DFT results

Nb3Mg2F15 in P2/m, monoclinic by DFT-r2SCAN (remark: the magnetic order is undecided) -> total magnetic moment per atom 0.20 μB/atom
AlNaK2P2 in Ibam, orthorhombic by DFT-HSE06 -> calculated Eg (direct) 2.74 eV
Hf4Y2O11 in P-1, triclinic by DFT-PBE -> enthalpy of formation -3.47 eV per atom
Ru2LuSi2(001) surface in I4/mmm, tetragonal, different surface termination by DFT-r2SCAN -> γ_surf 1.73 J m-2
Al2Se3 in Cc, monoclinic by DFT-PBE -> calculated Eg 1.81 eV [experiment: band gap 3.1 eV]
zincblende CoO in F-43m, cubic, gap: HSE06, wavelength: 589, thickness: 500 by an independent-particle absorption spectrum (r2SCAN+U, shifted to HSE06's gap) -> calculated absorption onset offset E_onset − Eg 0.92 eV, difference in optical absorption threshold between polarizations 0.63 eV, linear absorption coefficient at a wavelength of 589 nm 0.00 per μm, photovoltaic efficiency limit for an absorber thickness of 500 nm 4.7 %
Zn2KAs2 in P-3m1, trigonal by DFT-r2SCAN -> theoretical density 4.53 g/cm3, energy above the convex hull of competing phases 56 meV atom⁻¹, cohesive energy 2.31 eV per atom, D(EF) 0.47 per eV per atom
MnTa2O5F2 in C2/c by r2SCAN+U -> maximum local moment m_max 4.25 μ_B, spontaneous magnetization 0.00 T, energy advantage of parallel spin alignment over the best alternative arrangement -8 meV per magnetic atom
V2NaO5 in C2/m, monoclinic by DFT-r2SCAN -> theoretical density 3.60 g/cm3, energy above the convex hull of competing phases 35 meV atom⁻¹, cohesive energy 5.61 eV per atom [experiment: V2NaO5 (α', Pmn21): density 3.47 g/cm³ (X-ray density from lattice constants)]
Sr2MgMn2Sb2O2 in I4/mmm by DFT-r2SCAN -> total magnetic moment per atom 0.00 μB/atom
CoMn3O8 in Pm by r2SCAN+U -> maximum local moment m_max 2.59 μ_B, spontaneous magnetization 0.00 T
V2O5 in Fdd2, orthorhombic by DFT-r2SCAN -> calculated Eg 3.16 eV [experiment: V2O5 (Pmmn): band gap 2.3 eV]